Calculated properties

cubic HgNi (space group Pm-3m), -1.5% biaxial strain parallel to (001) / PBEsol+DMFT / long-time d-shell moment in the paramagnet (maximum over sites) 0.099 μB / largest instantaneous d-electron local moment 0.925 μB / quasiparticle mass renormalization 1.530
hexagonal Au5In (space group P-62m) / r2SCAN (remark: without LO-TO splitting) / highest phonon wavenumber at q = 0 (without LO–TO splitting) 140 cm⁻¹
wurtzite-derived Mg2PN3, +2% biaxial strain parallel to (100) / PBEsol / computed bandgap energy 3.39 eV [experiment: unstrained Mg2PN3 (Cmc21): band gap = 5.0 eV (powder, diffuse reflectance)]
SrAgSi (space group I-4m2) / PET-MAD-S 1.6 (machine-learned potential) / volume 25.1 Å³/atom
rhombohedral ScInSb2Te6 (space group R3m) / LAK (remark: doubtful: it includes the strain energy of another functional's geometry) / formation energy per atom -0.38 eV per atom
tetragonal La3Ga2 (space group I4/mmm), -3% biaxial strain parallel to (001) / HSEsol (remark: doubtful: it relaxed to a cell whose proportions differ from the given one's by over 8%) / density of states N(E) averaged over approximately EF ± 0.2 eV 0.853 states/eV per atom / strain energy per atom -8.913 meV per atom / average in-plane normal stress (+ tensile, − compressive) 0.961 GPa
triclinic NbV2Fe3Ir3Ni3 (space group P-1) / PBEsol (remark: doubtful) / density of states N(E) averaged over approximately EF ± 0.4 eV 0.703 states/eV per atom / spin polarization around the Fermi energy -29.02 % / Voigt–Reuss–Hill shear modulus 136.9 GPa / aggregate Young's modulus Y (VRH) 348.1 GPa / highest zone-center phonon frequency of the computed cell 274.6 cm⁻¹ / maximum atom-resolved spin moment 1.991 μB
monoclinic AlPt2Si2 (space group C2/m) / AM05 / formation energy per atom -0.60 eV per atom